DFT results

compound	symmetry	system	method	calculated band-gap energy [eV]	experiment
HfTiRh6	No. 123	-	BEEF-vdW	0.00	-
MgAl2TiO6	No. 148	-	HSE06	5.07	-
FeSi-type RuGe	-	+2% uniaxial deformation along [111], cell otherwise fixed	r²SCAN	0.15	unstrained RuGe (B20 cubic, P213): band gap = 0.15 eV (ceramic, electrical resistivity)
AlB2P2As	I-4m2	-	PBEsol+D3(BJ)+SOC	0.47	-
Sc2Pt2Ni2ZnIn	No. 115	-	PBEsol	0.00	-
InN	F-43m	at 2.5 GPa	PBEsol	0.00	InN (zincblende, F-43m) at ambient pressure: band gap = 0.61 eV (direct)
Hf2W	No. 12	-	HSE06	0.00	-
CsKCa2As2	P4mm	on the lattice of CsKCa2P2	DD-r2SCANH	2.57	-